{"compound": "Pb4HgSe3Te2", "space_group": "R3m, No. 160", "method": "DD-r2SCANH", "remark": "doubtful: the cells may differ in a second way, such as a distortion that only some of them made, so their differences needn't come from the stated change", "calculated smallest direct gap [eV]": 1.033}
{"compound": "TiAgAl2", "space_group": "P4/mmm", "method": "r2SCAN", "remark": "without LO-TO splitting", "highest zone-center phonon [cm-1]": 298}
{"compound": "BeCdGeS3O", "space_group": "P1, No. 1", "system": "-2% biaxial strain parallel to (010)", "method": "DD-RSH-CAM", "calculated band gap [eV]": 3.52}
{"compound": "KRbLaBiSe4", "space_group": "P2/m, No. 10", "method": "vdW-DF3-opt1", "calculated band gap [eV]": 1.82}
{"compound": "Ti3RuPd4", "space_group": "P4/mmm", "method": "MACE-MPA-0 (machine-learned potential)", "remark": "without LO-TO splitting", "highest zone-center phonon [cm-1]": 265}
{"compound": "silver gold aluminum oxide AgAuAl2O4", "space_group": "P-3m1, No. 164", "system": "2:2 superlattice", "method": "PET-OMat-S (machine-learned potential)", "volume [Å³/atom]": 11.4}
{"compound": "KBrCl2", "space_group": "R-3m, No. 166", "system": "in the unit cell of RbBrCl2", "method": "HISS", "remark": "without LO-TO splitting", "highest zone-center phonon [cm-1]": 289}
{"compound": "rock-salt GaN", "space_group": "Fm-3m, No. 225", "system": "(110)-plane biaxial strain: +4.5%, cell clamped out of plane", "method": "PET-OMat-S (machine-learned potential)", "remark": "without LO-TO splitting", "highest zone-center phonon [cm-1]": 128, "experimental value": "unstrained GaN (F-43m): highest zone-centre phonon 552 cm⁻¹"}
{"compound": "ZrTiPt2Si2", "space_group": "P-4m2", "system": "-1.6% biaxial strain in the (100) plane", "method": "PBEsol", "energy relative to the unstrained cell [meV/atom]": 8.722, "mean in-plane stress, positive in tension [GPa]": -5.077}
{"compound": "ordered InAs0.8P0.2", "space_group": "Imm2, No. 44", "method": "r2SCAN", "remark": "doubtful: the gap is so narrow that the bands may be inverted", "hole mass (harmonic mean over directions) [m_e]": 0.059}
{"compound": "ordered Mg0.6Zn0.4S0.6Se0.4", "space_group": "R3m, No. 160", "method": "HSE06", "calculated smallest direct gap [eV]": 3.121, "hole mass (harmonic mean over directions) [m_e]": 0.472}
{"compound": "SrPd5 intermetallic", "space_group": "P6/mmm, No. 191", "method": "vdW-DF-cx", "density of states within about 0.2 eV of the Fermi level [states/eV per atom]": 0.906}
{"compound": "chalcopyrite CuBS2", "system": "ε_[110] = +0.5%, uniaxial", "method": "PET-OMat-S (machine-learned potential)", "volume [Å³/atom]": 14.2}
{"compound": "sodium platinum selenide Na2PtSe2", "space_group": "Cmc21, No. 36", "system": "+2.4% strain along the [010] axis, no transverse cell relaxation", "method": "PBEsol", "energy relative to the unstrained cell [meV/atom]": 1.762, "uniaxial stress, positive in tension [GPa]": 1.019}
{"compound": "ordered PtSi1.25Ge0.75", "space_group": "P-43m, No. 215", "method": "r2SCAN", "formation energy [eV/atom]": -0.35}
{"compound": "NiAuPb2", "space_group": "P-3m1", "method": "PBEsol", "elastic constant C13 [GPa]": 70.43, "elastic constant C33 [GPa]": 147.4, "elastic constant C44 [GPa]": 36.63, "Poisson's ratio (Hill average)": 0.352, "longitudinal speed of sound in a polycrystal [km/s]": 3.046, "transverse speed of sound in a polycrystal [km/s]": 1.455}
{"compound": "Sr2BiSbO6", "space_group": "R-3", "method": "mBJ", "hole mass (harmonic mean over directions) [m_e]": 1.082}
{"compound": "RbPBr6", "space_group": "C2/m, No. 12", "system": "in the unit cell of RbPCl6", "method": "r2SCAN", "calculated smallest direct gap [eV]": 0.732}
{"compound": "MgAuAgIn", "space_group": "F-43m", "method": "PBEsol", "bulk modulus [GPa]": 93}
{"compound": "Sr4Cl3FAt4", "space_group": "I-42m", "method": "PET-MAD-S 1.6+D3(BJ) (machine-learned potential)", "bulk modulus [GPa]": 27}
{"compound": "cesium magnesium silver telluride CsMgAgTe2", "space_group": "Cmme, No. 67", "method": "r2SCAN+D3(BJ)", "formation energy [eV/atom]": -0.89}
{"compound": "Al2Ga2SbAs3", "space_group": "Pmm2", "method": "TPSS", "calculated smallest direct gap [eV]": 0.735}
{"compound": "CaZnSi", "space_group": "I41md", "method": "HISS", "remark": "without LO-TO splitting", "highest zone-center phonon [cm-1]": 330}
{"compound": "SeO2", "space_group": "P212121, No. 19", "method": "r2SCAN", "volume [Å³/atom]": 14.9, "experimental value": "SeO2 (P42/mbc): volume 14.65 Å³/atom (173 K, diffraction)"}
{"compound": "tetragonal SiS2", "space_group": "I-42d, No. 122", "method": "HSE06", "calculated smallest direct gap [eV]": 4.350}
{"compound": "CsHO", "space_group": "Cmc21", "system": "+1.5% biaxial strain in the (001) plane", "method": "LDA", "volume [Å³/atom]": 16.5}
{"compound": "YAgSSe", "space_group": "R-3m, No. 166", "method": "optB88-vdW", "volume [Å³/atom]": 23.6}
{"compound": "Na2LiSbS4", "space_group": "P-42m, No. 111", "method": "r2SCAN", "remark": "doubtful", "hole mass (harmonic mean over directions) [m_e]": 3.844}
{"compound": "GaAsO4", "space_group": "I41/amd, No. 141", "method": "vdW-DF-cx", "formation energy [eV/atom]": -1.37, "experimental value": "GaAsO4 (P3121): formation enthalpy -240.6 kcal/mol (298 K)"}
{"compound": "Mg3ZrCu4", "space_group": "Im-3m", "method": "PET-OMat-S (machine-learned potential)", "lowest optical phonon at the zone centre (negative if imaginary) [cm⁻¹]": -35.73}
{"compound": "BaInSiH", "space_group": "P3m1, No. 156", "system": "in the unit cell of BaInGeH", "method": "SCAN", "calculated band gap [eV]": 0.75}
{"compound": "In2SnS", "space_group": "I-42d", "method": "LDA", "highest zone-centre vibration of the computed cell [cm⁻¹]": 238.5}